When Ca4GdO10B3 (#8) is calculated with BEEF-vdW, the cell parameter a is 8.170 Å, the b-axis lattice constant is 16.235 Å, the cell parameter along the c axis is 3.596 Å and the angle between the a and c axes is 101.27 °. As measured, it has a = 8.105, b = 16.032, c = 3.56 Å (295 K, powder XRD, on the paper's own axes).
When CoS2 (#205) is calculated with vdW-DF-cx, the cell parameter a is 5.435 Å. Experiment gives CoS2 (Pa-3) a = 5.53 Å (cP12).
When BGO (Bi4Ge3O12) is calculated with HSE06, the cell parameter a is 10.606 Å. Experiment gives it a = 10.513 Å (X-ray diffraction).
When bcc Mo is calculated with AM05, the cell parameter a is 3.126 Å. When Mo (Im-3m) is measured, a = 3.15 Å.
We ran BLYP on gamma-Ni2SiO4 and found that its cell parameter a is 8.205 Å. When it is measured, a = 8.02 Å (spinel, high-pressure form).
We ran PBE+D3 on haydeeite (Cu3MgO6H6Cl2) and found that its cell parameter a is 6.249 Å and its cell parameter along the c axis is 5.700 Å. Experiment gives Cu3MgO6H6Cl2 (P-3m1) a = 6.273, c = 5.747 Å (293 K, diffraction).
We ran r²SCANh on jamesonite (FePb4Sb6S14) and found that its cell parameter a is 4.090 Å, its b-axis lattice constant is 19.407 Å, its cell parameter along the c axis is 15.763 Å and its angle between the a and c axes is 92.00 °.
We ran PBEsol on RbCoF3 (Pm-3m) and found that its cell parameter a is 4.087 Å. Experimentally, it has a = 4.116 Å (perovskite).
When orthorhombic PtSi (#62) is calculated with r²SCAN, the cell parameter a is 5.625 Å and the b-axis lattice constant is 3.603 Å. Experimentally, it has a = 5.93 Å (oP8, on the paper's own axes).
When D024 Pd3Ti (#194) is calculated with vdW-DF3-opt2, the cell parameter a is 5.505 Å and the cell parameter along the c axis is 8.992 Å. In experiments on it, a = 5.49 Å (hP16).
We ran PBE+D3 on tremolite (Ca2Mg5Si8O24H2) and found that its cell parameter a is 9.860 Å, its b-axis lattice constant is 18.086 Å, its cell parameter along the c axis is 5.294 Å and its angle between the a and c axes is 104.83 °.
When InNaTe2 (#140) is calculated with PBE+D3, the cell parameter a is 8.163 Å and the cell parameter along the c axis is 7.144 Å. As measured, InNaTe2 (I4/mcm) has a = 8.33, c = 7.27 Å.
We ran r²SCAN on α-MoMnO4 (#12) and found that its cell parameter a is 10.478 Å, its b-axis lattice constant is 9.479 Å, its cell parameter along the c axis is 7.143 Å and its angle between the a and c axes is 106.72 °. Experimentally, it has a = 10.469, b = 9.516, c = 7.143 Å (single crystal, single-crystal X-ray diffraction, on the paper's own axes).
We ran rVV10 on rock-salt YSb and found that its cell parameter a is 6.246 Å. Experiment gives it a = 6.165 Å (single crystal, 293 K, single-crystal X-ray diffraction).
When zinc-blende ZnTe is calculated with RPBE, the cell parameter a is 6.266 Å. Experiment gives it a = 6.08 Å (zincblende (B3)).
We ran revPBE on Eu (#229) and found that its cell parameter a is 4.484 Å.
When Cs3Sb2I9 (P-3m1) is calculated with RPBE, the cell parameter a is 9.060 Å and the cell parameter along the c axis is 11.224 Å. In the lab, it shows a = 8.42, c = 10.386 Å.
We ran r²SCAN on skutterudite RhAs3 and found that its cell parameter a is 8.499 Å. Measurements on it find a = 8.451 Å (diffraction).
We ran PBE+D3 on blue gold (In2Au) and found that its cell parameter a is 6.585 Å. In the lab, it shows a = 6.519 Å (CaF2 type).
We ran LDA on chalcopyrite AlAgSe2 (#122) and found that its cell parameter a is 5.827 Å and its cell parameter along the c axis is 10.976 Å. Measurements on it find a = 5.968, c = 10.77 Å (chalcopyrite, 298 K).
We ran OFR2 on rock-salt ThC (#225) and found that its cell parameter a is 5.323 Å. Experiment gives it a = 5.34 Å (fcc).
When distorted-rutile NbO2 (#88) is calculated with vdW-DF2, the cell parameter a is 13.991 Å and the cell parameter along the c axis is 6.158 Å. Experiment gives it a = 13.696, c = 5.981 Å (diffraction).
When Pb2RbCl5 (#14) is calculated with LAK, the cell parameter a is 9.074 Å, the b-axis lattice constant is 8.126 Å, the cell parameter along the c axis is 12.739 Å and the angle between the a and c axes is 90.21 °.
When luberoite (Pt5Se4) is calculated with r²SCANh, the cell parameter a is 6.603 Å, the b-axis lattice constant is 4.626 Å, the cell parameter along the c axis is 11.185 Å and the angle between the a and c axes is 101.81 °. As measured, Pt5Se4 (P21/c) has a = 6.584, b = 4.602, c = 11.1 Å (single crystal, X-ray diffraction, on the paper's own axes).
We ran PBE on alpha-Ta2SrO6 and found that its cell parameter a is 11.160 Å, its b-axis lattice constant is 7.698 Å and its cell parameter along the c axis is 5.666 Å. When it is measured, a = 11.013, b = 7.632, c = 5.621 Å (diffraction, on the paper's own axes).
When Ba2V4Te3O18 (C2/c) is calculated with B3LYP (remark: it relaxed far from the starting structure), the cell parameter a is 20.670 Å, the b-axis lattice constant is 5.953 Å, the cell parameter along the c axis is 14.966 Å and the angle between the a and c axes is 99.44 °.
When Y2Fe14B (P42/mnm) is calculated with MS2, the cell parameter a is 8.637 Å and the cell parameter along the c axis is 11.855 Å. In experiments on it, a = 8.751 Å (298 K).
When AlCaSiN3 (#9) is calculated with vdW-DF-cx, the cell parameter a is 9.875 Å, the b-axis lattice constant is 5.662 Å, the cell parameter along the c axis is 5.045 Å and the angle between the a and c axes is 90.16 °.
When InHf2C MAX phase is calculated with r²SCAN+rVV10, the cell parameter a is 3.304 Å and the cell parameter along the c axis is 14.730 Å. Measurements on it find a = 3.31 Å (powder, X-ray diffraction).
When Rb2CO3 (#14) is calculated with HSEsol, the cell parameter a is 5.812 Å, the b-axis lattice constant is 9.914 Å, the cell parameter along the c axis is 7.463 Å and the angle between the a and c axes is 97.03 °.
When monoclinic Ti2Nd2O7 (#4) is calculated with r²SCAN+D3, the cell parameter a is 7.659 Å, the b-axis lattice constant is 5.470 Å, the cell parameter along the c axis is 13.038 Å and the angle between the a and c axes is 98.52 °. In experiments on Ti2Nd2O7 (P21), a = 7.67, b = 5.46, c = 12.99 Å (on the paper's own axes).
When TaPbSe2 (#187) is calculated with vdW-DF2, the cell parameter a is 3.602 Å and the cell parameter along the c axis is 9.762 Å. In experiments on it, a = 3.45, c = 9.35 Å (alpha phase, hexagonal, X-ray diffraction).